First-principles data

According to PBEsol, zinc blende cadmium selenide (+2.4% isotropic strain within the (001) plane) has a density of 5.566 g/cm³, a mean distance to the nearest neighbour of 2.649 Å, a shortest distance from Se to its first shell of neighbours of 2.649 Å, a longest distance from Se to its first shell of neighbours of 2.649 Å and a strain normal to the (001) plane of -3.583 %. As measured, unstrained CdSe (zincblende, F-43m) has a density of 5.67 g/cm³.

According to PBEsol, cubic LaIn<sub>3</sub> in Pm-3m (+1.5% axial strain in the [110] direction) has a density of 7.645 g/cm³, a mean distance to the nearest neighbour of 3.318 Å, a shortest distance from In to its first shell of neighbours of 3.318 Å, a longest distance from In to its first shell of neighbours of 3.377 Å and a mean transverse strain of -0.363 %.

At the PBEsol level, monoclinic In<sub>2</sub>S<sub>3</sub> (indium(III) sulfide) in Cc (remark: doubtful) shows a density of 4.261 g/cm³. Measurements on In2S3 (β, I41/amd) find a density of 4.61 g/cm³.

According to PBEsol, B2 RuAl in Pm-3m (+0.8% biaxial strain in the (001) plane) has a density of 8.000 g/cm³, a mean distance to the nearest neighbour of 2.585 Å, a shortest distance from Al to its first shell of neighbours of 2.585 Å, a longest distance from Al to its first shell of neighbours of 2.585 Å and a strain normal to the (001) plane of -0.775 %. Experimentally, unstrained RuAl (B2, Pm-3m) has a density of 7.95 g/cm³.

According to PBEsol, hexagonal RuMo in P-6m2 has a density of 11.43 g/cm³, a mean distance to the nearest neighbour of 2.711 Å, a lattice constant a of 2.740 Å, a lattice constant c of 4.403 Å and a mean distance from the Mo site to its 12 nearest neighbours of 2.726 Å.

According to PBEsol, half-Heusler ZrNiGe in F-43m has a density of 7.495 g/cm³, a mean distance to the nearest neighbour of 2.521 Å, a lattice constant a of 5.821 Å and a mean distance from the Zr site to its 4 nearest neighbours of 2.521 Å.

According to PBEsol, W (tungsten) has a density of 19.43 g/cm³, a mean distance to the nearest neighbour of 2.733 Å, a lattice constant a of 3.156 Å and a mean distance from the W site to its 8 nearest neighbours of 2.733 Å. As measured, W (Im-3m) has a density of 19.25 g/cm³ (near STP) and a = 3.16 Å (bcc, 298 K).

According to r²SCAN, trigonal HfTiCN in P3m1 has a density of 9.205 g/cm³, a mean distance to the nearest neighbour of 2.232 Å, a lattice constant a of 3.066 Å, a lattice constant c of 5.591 Å and a mean distance from the Ti site to its 6 nearest neighbours of 2.222 Å.

At the PBEsol level, orthorhombic LaYRu<sub>4</sub>Si<sub>4</sub> in Cmmm shows a density of 7.364 g/cm³, a mean distance to the nearest neighbour of 2.530 Å, a lattice constant a of 5.896 Å, a lattice constant b of 9.654 Å, a lattice constant c of 5.898 Å and a mean distance from La to its 18 nearest neighbours of 3.243 Å.

According to PBEsol, Sr2Bi in I4/mmm has a density of 5.604 g/cm³, a mean distance to the nearest neighbour of 3.401 Å, a lattice constant a of 5.045 Å, a lattice constant c of 17.89 Å and a mean distance from the Sr site to its first shell of neighbours of 3.744 Å. Experiment gives it a density of 5.75 g/cm³ (La2Sb type, X-ray diffraction) and a = 5.01, c = 17.68 Å (diffraction).

At the PBEsol level, rhombohedral Zr<sub>2</sub>NbB<sub>6</sub> in R-3m shows a density of 6.454 g/cm³, a mean distance to the nearest neighbour of 2.029 Å, a lattice constant a of 5.427 Å, a lattice constant c of 10.30 Å, a mean distance from Zr to its 12 nearest neighbours of 2.494 Å and a mean distance from Nb to its 12 nearest neighbours of 2.491 Å.

According to PBEsol, cubic SrTl in Pm-3m has a density of 7.441 g/cm³, a mean distance to the nearest neighbour of 3.485 Å, a lattice constant a of 4.024 Å and a mean distance from the Sr site to its 8 nearest neighbours of 3.485 Å. As measured, SrTl (Pm-3m) has a = 4.038 Å (B2).